Computed values

Within rSCAN, Mg2Sc2Ni [I4/mmm] (-1% biaxial strain in the (001) plane) is found to have a density of states within about 0.2 eV of the Fermi level of 0.526 states/eV per atom. cubic platinum monogermanide [P2_13] was studied in MS-PBEl, where its volume equals 16.1 Å³ per atom. Measurements on PtGe (Pnma) find a volume of 16.08 Å³/atom (diffraction).